Simulation summary

Calculations on NpH2 [Fm-3m] (+2.4% biaxial strain in the (001) plane, other dimensions held) with TASK (remark: not the ground state) yield a magnetic moment of 1.5 μB per atom.
Calculations on HfZrVS6 [Cm, No. 8] (ferromagnetic order) with rVV10 yield a ΔE_f of -1.4 eV/atom.
With MACE-MPA-0 (machine-learned potential), we obtain for Mn3Ta5 [P4/mmm, No. 123] a bulk modulus B of 260 GPa.
Measurements on Al2O3 (sapphire, R-3c) find a band gap of 8.86 eV (perpendicular orientation). Calculations on aluminum oxide [Pnma, No. 62] with DFT-PBEsol yield a calculated energy band gap of 3.3 eV.
Calculations on Cr2TiTe2Se2 [Cm, No. 8] (uniaxial strain ∥ [100]: -1.5%, transverse dimensions constant) with PBEsol+DMFT yield a largest local d moment surviving at long times in the paramagnet of 3.652 μ_B and an instantaneous d-shell moment (maximum over sites) of 3.834 μ_B.
With DFT-r2SCAN, we obtain for TaOsAgO6 [P312, No. 149] (-1% biaxial strain parallel to (0001)) an out-of-plane strain ε_⊥ for the (0001) orientation of 1.180 %.
With DFT-HSE06, we obtain for In6CN2 [C2/m, No. 12] a DOS near E_F (about ±0.2 eV) of 0.198 states/eV per atom.
Calculations on Cr6FePt5 [Immm, No. 71] with SCAN+rVV10 (remark: doubtful) yield a DOS near E_F (about ±0.4 eV) of 0.589 states/eV per atom, a spin polarization near the Fermi level of 24.16 % and a highest spin moment of any atom of 2.799 μ_B.
Calculations on HfZrSTeSe2 [Pm, No. 6] (-0.75% biaxial strain parallel to (100)) with rev-vdW-DF2 yield a DOS near E_F (about ±0.2 eV) of 0.161 states/eV per atom, a strain energy of 1.177 meV atom⁻¹ and an average in-plane normal stress (+ tensile, − compressive) of -0.864 GPa.
With DFT-HSE06, we obtain for MnNi5Ga6 [Immm] (+1% biaxial strain in the (001) plane) (remark: not the ground state; doubtful: it relaxed to a cell whose proportions differ from the given one's by over 8%) a calculated energy band gap of 0.0 eV.
Measurements on unstrained PrTiGe (P4/nmm) find a volume of 22.24 Å³/atom (diffraction). With SevenNet-l3i5 (machine-learned potential), we obtain for PrTiGe [P4/nmm, No. 129] (+1.6% biaxial strain parallel to (100)) an atomic volume of 23 Å³ per atom.
With r2SCAN50, we obtain for Bi3SbSe2Te4 [Pm] (-1% biaxial strain in the (010) plane) a calculated direct gap E_g,dir of 2.081 eV.
With DFT-PBEsol, we obtain for LiIr2NaO6 [R3, No. 146] a theoretical density of 8.198 g/cm^3, a mean nearest-neighbour distance of 1.968 Å, a unit cell dimension a of 5.281 Å, a unit cell dimension c of 12.84 Å and a ⟨d_NN⟩ (Na site, 3-fold coordination) of 2.105 Å.
Calculations on Mn8Sn [I4/mmm, No. 139] with DFT-r2SCAN yield a DOS near E_F (about ±0.2 eV) of 1.003 states/eV per atom.
With SevenNet-0+D3(BJ) (machine-learned potential), we obtain for Ba5BiAsO2 [Cm, No. 8] (remark: without LO-TO splitting) a highest-frequency Γ mode without LO–TO splitting of 272 cm^-1.
With DFT-PBEsol, we obtain for Cu2ZnSnS2Se2 [C2, No. 5] a ΔE_f of -0.4 eV/atom.
Calculations on Rb2Si3Te5 [C2/m, No. 12] with DFT-HSE06 yield a calculated energy band gap of 0.3 eV.
With DFT-PBEsol, we obtain for Hg4Zn3Se2Te5 [R3m, No. 160] (applied [1-100]–[0001] shear of +3%) a calculated energy band gap of 0.0 eV.
Measurements on unstrained Fe3Pt (ordered fcc, Pm-3m) find an ordered moment of 2.7 μB (for Fe). With OFR2, we obtain for L12 Fe3Pt (+0.5% biaxial strain parallel to (111)) a DOS near E_F (about ±0.2 eV) of 1.044 states/eV per atom, a mean magnitude of the group velocity on the Fermi surface of 3.116 10⁵ m/s, a spin polarization near the Fermi level of -64.82 %, a highest spin moment of any atom of 2.774 μ_B, a strain energy of -0.262 meV atom⁻¹ and an average in-plane normal stress (+ tensile, − compressive) of 0.067 GPa.
Calculations on Pd7Al3 [C2/m, No. 12] (-2.4% biaxial strain parallel to (010)) with vdW-DF-cx yield a DOS near E_F (about ±0.2 eV) of 0.300 states/eV per atom.
With DFT-r2SCAN, we obtain for AgAlSiTe4 [I-4] a hole eff. mass (directional harmonic avg.) of 0.336 m₀.
Calculations on C3FN [P2_1/m, No. 11] (under an applied pressure of 3 GPa) with r2SCAN+D3(BJ) yield a hole eff. mass (directional harmonic avg.) of 2.410 m₀.
With SevenNet-0+D3(BJ) (machine-learned potential), we obtain for Cs2SnF2Br4 [C2/m, No. 12] a lowest zone-center optical phonon frequency (negative if imaginary) of -27.01 cm^-1.
Calculations on HgN6 [P2_1/c, No. 14] with rev-vdW-DF2 yield a hole eff. mass (directional harmonic avg.) of 2.401 m₀.